Computed values

We ran r²SCAN on RhNi$_{3}$CuAl$_{5}$ [P4mm] and found that its D$_{calc}$ is 6.461 g/cm³, its average nearest-neighbour interatomic distance is 2.504 angstrom, its a is 2.905 angstrom, its c-axis lattice parameter is 14.55 angstrom and its mean bond length between the Rh site and its 14 nearest neighbours is 2.724 angstrom.
Experimentally, unstrained ZnF2 (P42/mnm) has a band gap of 7.0 eV. We ran PBEsol0 on rutile zinc difluoride (+1.5% [001]/[100] shear strain) and found that its theoretical band gap is 6.60 eV.
Experimentally, TiO2 (rutile, P42/mnm) has a static permittivity of 173 (single crystal, along the principal crystal axis). When titania (TiO$_{2}$) [Pnma] is calculated with GGA-PBEsol, the ε$_{s}$ is 13.3.
When unstrained BN (F-43m) is measured, the volume is 5.91 Å³/atom (diffraction). We ran r²SCAN on c-boron nitride (uniaxial strain ε = -3% along [111]) and found that its cell volume per atom is 5.7 Å³ per atom.
We ran MACE-MPA-0 (machine-learned potential) on SnHfSi$_{2}$O$_{8}$ [Pmmm] (remark: without LO-TO splitting) and found that its highest-frequency Γ mode without LO–TO splitting is 894 cm^-1.
We ran GGA-PBE on zinc-blende aluminium phosphide and found that its cell volume per atom is 20.9 Å³ per atom.
We ran DFT-LDA on Hf3ZrO8 [Pmm2] (+1% uniaxial strain along [001]) (remark: doubtful) and found that its reciprocal of the direction-averaged inverse hole effective mass is 1.219 m0.
When ZnNiC$_{2}$O$_{6}$ [R-3] is calculated with GGA-PBEsol, the net spin moment is 0.20 μB per atom.
We ran r²SCAN on Ga$_{4}$As$_{3}$P [P-43m] and found that its cell volume per atom is 22.1 Å³ per atom.
We ran GGA-PBE on D022 vanadium trialuminide [I4/mmm] and found that its density of states within about 0.2 eV of the Fermi energy is 0.207 states/eV per atom and its average electron speed at the Fermi level is 2.138 10⁵ m/s.
When RuCuAl$_{2}$ [P4mm] is calculated with GGA-PBEsol, the cell volume per atom is 13.1 Å³ per atom.
We ran MACE-MPA-0 (machine-learned potential) on TiOHCl [Pmm2] (ε$_{biax}$ = +1.6% in the (001) plane) and found that its E$_{strained}$ − E$_{unstrained}$ is 2.339 meV per atom and its average in-plane normal stress (+ tensile, − compressive) is 1.735 GPa.
We ran DFT-LDA on WCoCuAl [Pmm2] and found that its formation energy per atom is 0.01 eV per atom.
Experiment gives O2 (solid, Pm-3n) a density of 1.359 g/cm³ (solid at melting point). We ran r2SCAN+D3(BJ) on oxygen (O) [P3$_{2}$21] and found that its D$_{calc}$ is 2.295 g/cm³, its average nearest-neighbour interatomic distance is 1.431 angstrom, its a is 6.267 angstrom, its c-axis lattice parameter is 3.064 angstrom and its mean bond length between the O site and its 2 nearest neighbours is 1.431 angstrom.
When AlCu [Pm-3m] (at 4 GPa) is calculated with r²SCAN, the density of states within about 0.2 eV of the Fermi energy is 0.276 states/eV per atom.
Experiment gives unstrained SiO2 (C2/c) a volume of 11.45 Å³/atom (diffraction). We ran GGA-PBEsol on coesite (SiO2) [C2/c] (+2.25% biaxial strain in the (001) plane) and found that its cell volume per atom is 12.0 Å³ per atom.